Computed values

With GW (G₀W₀@r2SCAN), we obtain for Cs3Cd3SCl5Br3 (Cm) (far pair) a calculated largest energy gap near the Fermi level of 3.013 eV and a calculated HOMO-LUMO energy gap ΔEHL of 3.013 eV.
With MS1, we obtain for Cd replacing Hg (Cd(Hg)) in Cu2 Hg1 S3 Si1 Te1 (#8) (1 of 4 replaced) a calculated largest energy gap near the Fermi level of 0.484 eV and a calculated HOMO-LUMO energy gap ΔEHL of 0.484 eV.
With DD-RSH-CAM, we obtain for a neutral Se vacancy (site 2 of 2) in Zn8S4Se3Te (Pmm2) (32-atom cell) a calculated largest energy gap near the Fermi level of 2.393 eV and a calculated HOMO-LUMO energy gap ΔEHL of 2.393 eV.
With HSE06, we obtain for Ca substituting for Sr (14-fold site) in Sr9Sn3O2 (P-3m1) (11.1% Ca) a calculated largest energy gap near the Fermi level of 0.300 eV and a calculated HOMO-LUMO energy gap ΔEHL of 0.300 eV.
With r²SCAN, we obtain for As1 Cd6 S2 Se5 Zn2 (#6) (dopants on nearby sites) (remark: doubtful) a calculated largest energy gap near the Fermi level of 0.259 eV.
Calculations on As1 Fr2 P2 (#69) with DD-r2SCANH yield a calculated largest energy gap near the Fermi level of 1.781 eV and a calculated HOMO-LUMO energy gap ΔEHL of 1.781 eV.
With PBEsol, we obtain for Ba2 O7 V2 (#12) a calculated largest energy gap near the Fermi level of 3.320 eV and a calculated HOMO-LUMO energy gap ΔEHL of 3.320 eV. When Ba2 O7 V2 (P-1) is measured, the band gap is 3.09 eV (powder, UV-visible absorption edge).
Calculations on a neutral In vacancy (site 3 of 3) in In3Al5N8 (Cm) (48-atom cell) with r²SCAN yield a calculated largest energy gap near the Fermi level of 0.848 eV and a calculated HOMO-LUMO energy gap ΔEHL of 0.682 eV.
Calculations on a neutral O interstitial in TeP2O6F2 (P-3) (33-atom cell) with HSE06+D3(BJ) yield a calculated largest energy gap near the Fermi level of 5.127 eV and a calculated HOMO-LUMO energy gap ΔEHL of 5.127 eV.
Calculations on Mn substituting for Mg in MgO2 (Pa-3) (1 in 16) with HSE06 yield a calculated largest energy gap near the Fermi level of 4.814 eV, a calculated HOMO-LUMO energy gap ΔEHL of 4.814 eV, a net spin magnetisation per cell of 5 μB and a maximum atom-resolved spin moment of 4.414 μB. As measured, MgO2 (Pa-3) has an optical gap of 4.41 eV (nanostructure, UV-Vis absorption).
With DD-r2SCANH, we obtain for PtS (P42/m) a calculated largest energy gap near the Fermi level of 0.807 eV and a calculated HOMO-LUMO energy gap ΔEHL of 0.807 eV. In the lab, PtS (P42/mmc) shows an optical gap of 1.4 eV (at an unstated temperature, by diffuse reflectance).
With HSE06, we obtain for a neutral missing Bi atom (v(Bi)) (next to 3 I, 2 S and 1 Te) in a sheet of Bi2 I2 S1 Te1 (36-atom supercell) a calculated largest energy gap near the Fermi level of 1.113 eV, a calculated HOMO-LUMO energy gap ΔEHL of 1.113 eV, a net spin magnetisation per cell of 1 μB and a maximum atom-resolved spin moment of 0.346 μB.
Calculations on As2 Ga5 P2 Sb2 Sn1 (#8) (intermediate pair) with HSE06 yield a calculated largest energy gap near the Fermi level of 0.374 eV and a calculated HOMO-LUMO energy gap ΔEHL of 0.000 eV.
With PBEsol, we obtain for Zn3SbI3 (Pm) a calculated largest energy gap near the Fermi level of 0.961 eV and a calculated HOMO-LUMO energy gap ΔEHL of 0.961 eV.
With B3LYP, we obtain for ordered Hf0.5Ti0.5SiO4 (#6) a calculated largest energy gap near the Fermi level of 3.774 eV and a calculated HOMO-LUMO energy gap ΔEHL of 3.774 eV.
Calculations on zinc-blende ZnO with HSEsol yield a calculated largest energy gap near the Fermi level of 2.253 eV and a calculated HOMO-LUMO energy gap ΔEHL of 2.253 eV. In experiments on it, the band gap is 3.27 eV (zinc blende).
With HSE06, we obtain for Ba replacing Ra (Ba(Ra)) in F1 P1 Ra1 Zn1 (#129) (25% Ba-doped) a calculated largest energy gap near the Fermi level of 1.144 eV and a calculated HOMO-LUMO energy gap ΔEHL of 1.144 eV.
With RS-DDH, we obtain for Al1 Li1 Se2 (#122) a calculated largest energy gap near the Fermi level of 4.338 eV and a calculated HOMO-LUMO energy gap ΔEHL of 4.338 eV. When Al1 Li1 Se2 (Pna21) is measured, the band gap is 3.6 eV (powder, optical band gap).
With PBEsol, we obtain for Cd replacing Al (Cd(Al)) in paraelectric BaAl2O4 (1 of 12 replaced) a calculated largest energy gap near the Fermi level of 3.402 eV and a calculated HOMO-LUMO energy gap ΔEHL of 0.000 eV. When undoped BaAl2O4 (P63) is measured, the band gap is 5.8 eV (approximate).
With PBEsol, we obtain for Hf replacing Sc (Hf(Sc)) (site 1 of 3) in ordered YSc1.5In0.5N3 (#6) (1 of 6 replaced) a calculated largest energy gap near the Fermi level of 0.267 eV and a calculated HOMO-LUMO energy gap ΔEHL of 0.000 eV.
Calculations on Cd2HgS3 (P3m1) with MS2 yield a calculated largest energy gap near the Fermi level of 0.646 eV and a calculated HOMO-LUMO energy gap ΔEHL of 0.646 eV.
With HSE06+D3(BJ), we obtain for In8Te4Se3S (Pm) a calculated largest energy gap near the Fermi level of 0.956 eV and a calculated HOMO-LUMO energy gap ΔEHL of 0.956 eV.
With PBEsol, we obtain for a neutral Se antisite on the Te site (Se(Te)) in ordered Mg0.5Zn0.5Se0.5Te0.5 (#160) (28-atom supercell) a calculated largest energy gap near the Fermi level of 0.553 eV and a calculated HOMO-LUMO energy gap ΔEHL of 0.553 eV.
Calculations on KTaO3 (Cmmm) with r2SCAN+D3(BJ) yield a calculated largest energy gap near the Fermi level of 2.700 eV and a calculated HOMO-LUMO energy gap ΔEHL of 2.700 eV. Experimentally, KTaO3 (Pm-3m) has a band gap of 3.4 eV.
With PBEsol, we obtain for Ba1 Hf1 O8 V2 (#164) a calculated largest energy gap near the Fermi level of 3.127 eV and a calculated HOMO-LUMO energy gap ΔEHL of 3.127 eV.
Calculations on a neutral missing Zn atom (v(Zn)) (site 1 of 2) in Mg1 O7 Zn6 (#146) (28-atom supercell) with AM05 (remark: doubtful: the moment doesn't fit the electron count, so bands are partly filled on this k-mesh) yield a calculated largest energy gap near the Fermi level of 1.377 eV and a calculated HOMO-LUMO energy gap ΔEHL of 0.000 eV.
Calculations on Si replacing P (Si(P)) in chalcopyrite CdGeP2 (6.25% Si-doped) with HSE06 yield a calculated largest energy gap near the Fermi level of 0.849 eV, a calculated HOMO-LUMO energy gap ΔEHL of 0.444 eV, a net spin magnetisation per cell of 1 μB and a maximum atom-resolved spin moment of 0.261 μB. Experiment gives undoped CdGeP2 (I-42d) a band gap of 1.7 eV (single crystal, absorption edge and electroreflectance).
Calculations on škáchaite (CaCoC2O6) with HSEsol yield a calculated largest energy gap near the Fermi level of 4.272 eV, a calculated HOMO-LUMO energy gap ΔEHL of 4.272 eV and a maximum atom-resolved spin moment of 2.718 μB.
With r2SCAN+rVV10, we obtain for Cu replacing Zr (Cu(Zr)) in ferroelectric orthorhombic ZrO2 (1 of 8 replaced) a calculated largest energy gap near the Fermi level of 3.261 eV and a calculated HOMO-LUMO energy gap ΔEHL of 0.542 eV. Measurements on undoped ZrO2 (phase not stated) find a band gap of 5.8 eV (indirect).
Calculations on a neutral Fe antisite on the Mg site (Fe(Mg)) in Al1 Fe1 Mg1 O4 (#74) (28-atom supercell) with r²SCAN (remark: doubtful: the moment doesn't fit the electron count, so bands are partly filled on this k-mesh) yield a calculated largest energy gap near the Fermi level of 0.848 eV and a calculated HOMO-LUMO energy gap ΔEHL of 0.000 eV.
Calculations on dolomite-type BaB2SnO6 with HSEsol yield a calculated largest energy gap near the Fermi level of 5.596 eV and a calculated HOMO-LUMO energy gap ΔEHL of 5.596 eV.
With DD-PBE0, we obtain for a neutral Ge antisite on the Si site (Ge(Si)) (site 1 of 5) in C1 Ge2 Si9 (#8) (48-atom supercell) a calculated largest energy gap near the Fermi level of 0.781 eV and a calculated HOMO-LUMO energy gap ΔEHL of 0.781 eV.